First-principles data

RbClO3 (space group R3m); r2SCAN0; lattice parameter along the a axis: 6.067 angstrom; lattice parameter c: 8.073 angstrom; vs experimental value: a = 6.09, c = 8.13 Å (G0_7 type)
Fe2BP3O12 (space group P63/m, #176); BLYP; lattice parameter along the a axis: 8.246 angstrom; lattice parameter c: 7.600 angstrom; vs experimental value: a = 8.035, c = 7.416 Å (hexagonal, single crystal)
L21 Ni2MnGa; r2SCAN; lattice parameter along the a axis: 5.770 angstrom; vs experimental value: a = 5.805 Å (L2_1, single crystal, X-ray diffraction)
fluorite-type AuIn2; PBE0; lattice parameter along the a axis: 6.571 angstrom; vs experimental value: a = 6.519 Å (CaF2 type)
matlockite-type BaClF (space group P4/nmm); vdW-DF-cx; lattice parameter along the a axis: 4.354 angstrom; lattice parameter c: 7.193 angstrom; vs experimental value: a = 4.39, c = 7.23 Å (E0_1 type)
D022 TaAl3 (space group I4/mmm); r2SCAN-L; lattice parameter along the a axis: 3.832 angstrom; lattice parameter c: 8.491 angstrom; vs experimental value: a = 5.433 Å (D0_22 type, larger face-centred cell)
TiRh3 (space group Pm-3m); r2SCAN+rVV10; lattice parameter along the a axis: 3.809 angstrom; vs experimental value: a = 3.845 Å (annealed at 600 to 900 C)
PbVO3Cl (space group Pnma, #62); r2SCAN0; lattice parameter along the a axis: 10.204 angstrom; lattice parameter b: 5.237 angstrom; lattice parameter c: 7.225 angstrom; vs experimental value: a = 10.022, b = 5.288, c = 7.171 Å (single crystal, 153 K, single-crystal X-ray diffraction, on the paper's own axes)
CdI2-type GeI2; revPBE (remark: it relaxed far from the starting structure); lattice parameter along the a axis: 4.369 angstrom; lattice parameter c: 9.598 angstrom; vs experimental value: a = 4.249 Å (CdI2 type)
kyawthuite (BiSbO4); revPBE; lattice parameter along the a axis: 12.265 angstrom; lattice parameter b: 4.999 angstrom; lattice parameter c: 5.732 angstrom; β angle: 102.09 degrees; vs experimental value: b = 4.889 Å (powder XRD, on the paper's own axes)
rock-salt EuS; vdW-DF-cx; lattice parameter along the a axis: 5.753 angstrom; vs experimental value: a = 5.969 Å (rock salt)
C15 TaCo2; vdW-DF3-opt2; lattice parameter along the a axis: 6.676 angstrom; vs experimental value: a = 6.72 Å (MgCu2 type (C15))
Tl2Hg3S4 (space group C2/c); r2SCAN0; lattice parameter along the a axis: 11.789 angstrom; lattice parameter b: 6.706 angstrom; lattice parameter c: 13.378 angstrom; β angle: 113.56 degrees
HoAu2 (space group I4/mmm); r2SCAN+D3; lattice parameter along the a axis: 3.674 angstrom; lattice parameter c: 8.921 angstrom; vs experimental value: a = 3.676, c = 8.934 Å (CaC2 type)
β-Bi2Mo2O9; revPBE+D3 (remark: D3 may have made this false); lattice parameter along the a axis: 11.910 angstrom; lattice parameter b: 10.850 angstrom; lattice parameter c: 16.875 angstrom; β angle: 134.73 degrees
delafossite CuFeO2 (space group R-3m, #166); PBE+U; lattice parameter along the a axis: 3.091 angstrom; lattice parameter c: 17.214 angstrom; vs experimental value: a = 3.002 Å (delafossite, powder, microwave fired, XRD)
RbCuZrSe3 (space group Cmcm, #63); HSEsol; lattice parameter along the a axis: 3.872 angstrom; lattice parameter b: 15.142 angstrom; lattice parameter c: 10.100 angstrom; vs experimental value: a = 3.895 Å (single crystal, 293 K, single-crystal X-ray diffraction, on the paper's own axes)
beta-tungsten oxide (W10O29); LAK; lattice parameter along the a axis: 12.224 angstrom; lattice parameter b: 3.778 angstrom; lattice parameter c: 23.813 angstrom; β angle: 94.93 degrees; vs experimental value: a = 12.08, b = 3.782, c = 23.62 Å (polycrystal, powder X-ray diffraction, on the paper's own axes)
zero-dimensional perovskite Cs4PbBr6; MS2; lattice parameter along the a axis: 13.831 angstrom; lattice parameter c: 17.387 angstrom; vs experimental value: a = 13.722, c = 17.299 Å (293 K, diffraction)
Bi6Cu3S10I (space group Pnma); r2SCAN0; lattice parameter along the a axis: 17.593 angstrom; lattice parameter b: 3.991 angstrom; lattice parameter c: 27.482 angstrom; vs experimental value: a = 17.476, b = 4.008, c = 27.391 Å (296 K, diffraction, on the paper's own axes)
tetragonal TlInTe2; r2SCAN+rVV10; lattice parameter along the a axis: 8.525 angstrom; lattice parameter c: 7.220 angstrom; vs experimental value: a = 8.494 Å
HoIr2 (space group Fd-3m, #227); MS2; lattice parameter along the a axis: 7.457 angstrom; vs experimental value: a = 7.503 Å (diffraction)
ferruccite (NaBF4) (space group Cmcm, #63); rVV10; lattice parameter along the a axis: 6.784 angstrom; lattice parameter b: 6.140 angstrom; lattice parameter c: 6.792 angstrom; vs experimental value: a = 6.842, b = 6.272, c = 6.795 Å (293 K, synchrotron powder XRD, on the paper's own axes)
Y5Pb3 (space group P63/mcm, #193); PBE; lattice parameter along the a axis: 9.071 angstrom; lattice parameter c: 6.658 angstrom
marokite (CaMn2O4); SCAN; lattice parameter along the a axis: 3.156 angstrom; lattice parameter b: 9.918 angstrom; lattice parameter c: 9.644 angstrom; vs experimental value: a = 3.149, b = 9.98, c = 9.66 Å (280 K, diffraction, on the paper's own axes)
chalcopyrite AgGaS2 (space group I-42d, #122); revPBE+D3; lattice parameter along the a axis: 5.725 angstrom; lattice parameter c: 10.252 angstrom; vs experimental value: a = 5.753, c = 10.28 Å (chalcopyrite)
tetragonal LaC2; vdW-DF2; lattice parameter along the a axis: 4.056 angstrom; lattice parameter c: 6.672 angstrom; vs experimental value: a = 3.92, c = 6.56 Å (CaC2 type, tetragonal)
NaSb (space group P21/c, #14); PBEsol; lattice parameter along the a axis: 6.715 angstrom; lattice parameter b: 6.328 angstrom; lattice parameter c: 12.362 angstrom; β angle: 117.52 degrees; vs experimental value: a = 6.8, b = 6.34, c = 12.48 Å (experimental cell quoted from Crystal Structures 1, on the paper's own axes)
HoPt3 (space group Pm-3m, #221); vdW-DF3-opt2; lattice parameter along the a axis: 4.077 angstrom; vs experimental value: a = 4.058 Å (ordered Cu3Au type)
rock-salt YSb; HSEsol; lattice parameter along the a axis: 6.134 angstrom; vs experimental value: a = 6.163 Å (rock salt, powder XRD refinement)
orthorhombic BeSiN2 (space group Pna21); BEEF-vdW; lattice parameter along the a axis: 4.998 angstrom; lattice parameter b: 5.777 angstrom; lattice parameter c: 4.703 angstrom; vs experimental value: a = 4.977, b = 5.747, c = 4.674 Å (diffraction, on the paper's own axes)
CeRh3 (space group Pm-3m); RPBE; lattice parameter along the a axis: 4.089 angstrom; vs experimental value: a = 4.037 Å (Cu3Au type)